First-principles data

Rh2FeGa (P21)
functional: r2SCAN meta-GGA
V/N: 13.8 A^3/atom

CsAsS3 (P2_1)
functional: r²SCAN+rVV10
V/N: 29.7 A^3/atom

Al2In6ZnGeN10 (P1)
functional: r2SCAN meta-GGA
V/N: 13.6 A^3/atom

In16CdBa23P32 (P2), ISPIN = 1
functional: HSEsol
V/N: 29.0 A^3/atom

RaSi2O5 (Pnma)
functional: HSE06 hybrid DFT
V/N: 16.0 A^3/atom

NaSrBF4SO4 (Pmmn)
functional: HSE06 hybrid DFT
V/N: 13.7 A^3/atom

Mo2K6O9 (Fm-3m)
functional: r2SCAN meta-GGA
V/N: 20.6 A^3/atom

IrTi15O32 (C2)
functional: r²SCAN+U
V/N: 11.5 A^3/atom

MnTaW6Se16 (Amm2)
functional: r2SCAN meta-GGA
V/N: 21.8 A^3/atom

Cd2Os2Ti3 (I4/mmm)
functional: r2SCAN meta-GGA
V/N: 16.7 A^3/atom

Bi3SbTe6 (P2_1/m)
functional: r²SCAN+rVV10
V/N: 35.6 A^3/atom

Cu3AsSe3S (Cm)
functional: r2SCAN meta-GGA
V/N: 20.5 A^3/atom

SnPdSm (P-62m)
functional: r2SCAN meta-GGA
V/N: 22.4 A^3/atom
observed: SnPdSm (Pnma): volume = 22.48 Å³/atom (diffraction)

Cu4Rh2Cs2P5 (I4/mmm)
functional: r2SCAN meta-GGA
V/N: 20.2 A^3/atom

HgSb2 (P-3m1)
functional: r²SCAN+rVV10
V/N: 28.6 A^3/atom

ZnV2TiC2 (R-3m)
functional: r2SCAN meta-GGA
V/N: 11.4 A^3/atom

Cu2Ga (R3m)
functional: DFT (PBEsol)
V/N: 12.6 A^3/atom

ReAlGe (I4mm)
functional: r2SCAN meta-GGA
V/N: 14.2 A^3/atom

Sn2AlNi2 (P-3m1)
functional: DFT (PBEsol)
V/N: 16.5 A^3/atom

Co2HfSi2 (P4/nmm)
functional: r2SCAN meta-GGA
V/N: 13.1 A^3/atom

PdTa6Po (Cmcm)
functional: r2SCAN meta-GGA
V/N: 19.9 A^3/atom

Rh2Mn2Sb (P-4m2)
functional: r2SCAN meta-GGA
V/N: 15.3 A^3/atom

PtBaAs (P2_13)
functional: r2SCAN meta-GGA
V/N: 25.8 A^3/atom

GaBeAsTe (I2_12_12_1)
functional: r2SCAN meta-GGA
V/N: 22.7 A^3/atom